DFT results

r2SCAN+rVV10 predicts that β-ZrNiH [Cmcm] has a magnetic moment per atom of 0.00 Bohr magnetons per atom. Measurements on CuBr (zinc blende, F-43m) find a band gap of 3.05 eV (298 K). HSE predicts that CuBr [P63/mmc] has a calculated min. direct gap of 2.09 eV. r²SCAN gives YZr2Ta3W4 intermetallic [P4/mmm] a magnetic moment per atom of 0.00 Bohr magnetons per atom. Our DFT code (PBE-D3) gives the zinc ZIF whose ligands have Cl, N and N at positions 2, 4 and 5, respectively a bulk modulus B of 10.2 GPa, a DC dielectric constant of 2.07 and a largest pore cavity diameter d_LCD of 10.8 Å. r²SCAN gives InP: InP with 1 Mg, 1 P and 1 Zn added, and 2 In removed, in charge state −1, structure 530a22 an energy relative to the initial configuration of -0.56 eV. HSE predicts that RbSmO2 [R-3m] (remark: 4f levels left out) has a calculated band-gap energy of 4.93 eV. When AgGaGeS4 (orthorhombic Fdd2) is measured, the band gap is 2.84 eV (300 K). r2SCAN+rVV10 predicts that AGGS [I-4] has a calculated band-gap energy of 2.32 eV. r²SCAN gives CoMnFe2N4 [I-42m] a density of 5.54 g/cc, a ΔE vs. competing phases of 93 meV/atom, an atomization energy per atom of 4.70 eV atom⁻¹ and an electronic density of states at the Fermi level N(EF) of 0.34 per eV per atom. r²SCAN predicts that SrLu11Ir12 intermetallic [P4/mmm] has a density of 15.83 g/cc, a ΔE vs. competing phases of 36 meV/atom, an atomization energy per atom of 6.54 eV atom⁻¹ and an electronic density of states at the Fermi level N(EF) of 0.33 per eV per atom. r2SCAN hyperfine tensor with core polarisation gives NV⁻ in diamond with cap Si+Si+Si at (+1.2, +1.2, 0)% strain a C-13 Fermi contact constant AFC at C1 of 123 MHz. HSE predicts that NaAlPo2 [I4/mcm] has a calculated min. direct gap of 1.47 eV. r²SCAN gives AgTa3O8 (silver tantalum oxide) [C2/c] a calculated min. direct gap of 2.70 eV. r2SCAN+rVV10 predicts that the NbIO6(11-20) surface [R-3] has an ionization energy (IE) calculated with a semilocal XC functional of 8.47 eV and an electron affinity (semilocal DFT) of 6.23 eV. PET-MAD corrected by r2SCAN, by classical dynamics predicts that ZrF4 [P21/c] (remark: an upper limit) has a log₁₀ of the MD-simulated 800 K F self-diffusivity D* (defect-free lattice, DFT-corrected machine-learning potential, may be an upper limit) of -8.62 cm²/s and a log₁₀ σ_F (ionic, 800 K, perfect crystal, value or upper limit) of -3.45 log₁₀ of S/cm. r²SCAN gives sodium hydrogen selenate [P2_1/c] a magnetic moment per atom of 0.00 Bohr magnetons per atom. Our DFT code (PBEsol) gives SiO2: α-quartz with 1 O and 1 H added, in charge state +1, structure 739a40 an energy relative to the initial configuration of 0.09 eV. r²SCAN predicts that LaBiO2Cl2 [P2_1/m] has a magnetic moment per atom of 0.00 Bohr magnetons per atom. r²SCAN gives CaAgSF [Ibam] a formation energy from the elements of -2.24 eV atom⁻¹. VASP (PBEsol with hybrid band edges) predicts that GaSb doped to 10^19.38 cm⁻³ with zinc, grown at 400 °C in 10^−1 bar of hydrogen with the anion chemical potential a fraction 1 of the way from the anion-poor to the anion-rich limit, and subsequently annealed at 400 °C (remark: in holes, at the solubility limit) has a doping limit in cm⁻³ (log10) of 20.21. r2SCAN+rVV10 predicts that LaNi2Si2 (lanthanum nickel silicide) [I4/mmm] has a density of 6.43 g/cc, a ΔE vs. competing phases of -12 meV/atom, an atomization energy per atom of 5.52 eV atom⁻¹ and an electronic density of states at the Fermi level N(EF) of 0.71 per eV per atom. r²SCAN gives Ce4H(NH2)3N4 [Cm] a magnetic moment per atom of 0.00 Bohr magnetons per atom. r²SCAN predicts that interstitial hydrogen in TbTh2Al6 intermetallic [P6/mmm] (remark: 4f moments left out) has a binding energy (BE) of one additional H atom of -0.05 eV, a relaxation volume of one H interstitial of -16.3 Å^3 and a change in total magnetic moment of the cell on adding one H atom of 0.00 μB. r²SCAN predicts that Y6Mg7Ga8O28 [P-1] has a formation energy from the elements of -2.88 eV atom⁻¹. RPBE predicts that the (001) face of Ba4Pd11Cd2H2 (barium palladium cadmium hydride) [C2/m] has a DFT-RPBE CO adsorption energy of -1.50 eV.